First-principles data

When LiAg₂VO₄ (I4̄) is calculated with HSE06, the calculated band gap is 2.94 eV.
We ran HSE06 on PtTeCl2 (P-1) and found that its calculated band gap is 1.83 eV.
We ran HSE06 on SrCe₃V₄O₁₆ (P4̄m2) and found that its calculated band gap is 0.00 eV.
We ran HSE06 on Y₆NiS₅ (C2/m) and found that its calculated band gap is 0.00 eV.
When Tl₃Sc₂UTe₆ (C2/m) is calculated with HSE06, the calculated band gap is 0.85 eV.
When Pd₅Au₂Te (I4/mmm) is calculated with HSE06, the calculated band gap is 0.00 eV.
We ran HSE06 on Co₅GaS₈ (F4̄3m) and found that its calculated band gap is 0.74 eV.
We ran r²SCAN on Zr2V2Ru (I4/mmm) and found that its calculated band gap is 0.00 eV.
When PaU2O6 (Immm) is calculated with HSE06, the calculated band gap is 0.00 eV.
When In₃UBr₇ (P1) is calculated with HSE06, the calculated band gap is 1.95 eV.
We ran r²SCAN on Hf₁₀CuSb₅ (I422) and found that its calculated band gap is 0.00 eV.
We ran r2SCAN+rVV10 on Ba₂Al₂As₃ (C2/m) and found that its calculated band gap is 0.00 eV.
When Ba₂SnSb₂ (Cmc2₁) is calculated with HSE06, the calculated band gap is 0.40 eV.
We ran r2SCAN+rVV10 on SrLaCuTe3 (Pnma) and found that its calculated band gap is 1.04 eV.
When Ba8Ag3Au2 (Cmmm) is calculated with r²SCAN, the calculated band gap is 0.00 eV.
We ran HSE06 on CaRh₂O₆ (P3̄1m) and found that its calculated band gap is 1.14 eV.
When Sc4Co3Sb4 (Pm) is calculated with r²SCAN, the calculated band gap is 0.00 eV.
We ran HSE06 on Ba₃Sb₂ (tribarium diantimonide) (R3̄c) and found that its calculated band gap is 1.52 eV.
We ran HSE06 on C12H14N2O (P21) and found that its calculated band gap is 5.18 eV.
We ran HSE06 on Y₂BiSb (I4₁/amd) and found that its calculated band gap is 0.00 eV.
When BaAgSi3 (I4mm) is calculated with r²SCAN, the calculated band gap is 0.00 eV.
We ran GW (G₀W₀@r2SCAN) on Ga2GeS (I-42d) and found that its calculated band gap is 1.62 eV.
When CaLaMgTaO₆ (Pc) is calculated with HSE06, the calculated band gap is 5.89 eV.
We ran r²SCAN on BaCuAlSi₂ (I4̄m2) and found that its calculated band gap is 0.00 eV.
Experimentally, TaPdTe5 (Cmcm) has a band gap of 0 eV (layered orthorhombic, metallic, no gap). When TaPdTe₅ (Cmcm) is calculated with HSE06, the calculated band gap is 0.00 eV.
We ran HSE06 on Mg₃Ta₆O₁₁ (P3̄m1) and found that its calculated band gap is 1.35 eV.
We ran HSE06 on SrHClF₂ (P2₁/m) and found that its calculated band gap is 7.05 eV.
We ran HSE06 on Li₂TlMnCl₈ (P1̄) and found that its calculated band gap is 1.94 eV.
We ran HSE06 on CuIn₃P₂S₂ (P4̄m2) and found that its calculated band gap is 1.02 eV.
We ran HSE06 on PtGaCrO₆ (P4₂nm) and found that its calculated band gap is 0.00 eV.
We ran HSE06 on Rb₂NaUTe₄ (P2/m) and found that its calculated band gap is 0.98 eV.
We ran HSE06 on AgMg₂GaSe₄ (I4̄2m) and found that its calculated band gap is 2.53 eV.